Computed values

monoclinic CdCu2GeSe2S2 (No. 5) | HSE | calculated least direct gap: 1.20 eV
tetragonal AlGaCdS4 (No. 82) | HSE | calculated least direct gap: 3.54 eV | density: 3.48 g/cm³ | energy above competing phases: 0 meV/atom
trigonal FeCaLiN2 (No. 156) | r2SCANh | calculated least direct gap: 1.89 eV | density: 3.80 g/cm³ | energy above competing phases: 34 meV/atom
monoclinic lithium iron(III) pyrophosphate (LiFeP2O7) (No. 5) | r2SCAN+U | calculated least direct gap: 2.90 eV; vs experimental value: LiFeP2O7 (P21): optical gap = 2.58 eV (single crystal, absorption edge in optical transmission)
monoclinic ScYTe3 (No. 13) | r2SCAN+rVV10 | calculated least direct gap: 0.58 eV
orthorhombic BeB2O4 (No. 36) | r²SCAN | calculated least direct gap: 8.64 eV
orthorhombic Cr2NiRb2Te4 (No. 69) | HSE | calculated least direct gap: 1.63 eV
trigonal Fe2Bi2O5 (No. 143) | r2SCAN+U+rVV10 | calculated least direct gap: 0.70 eV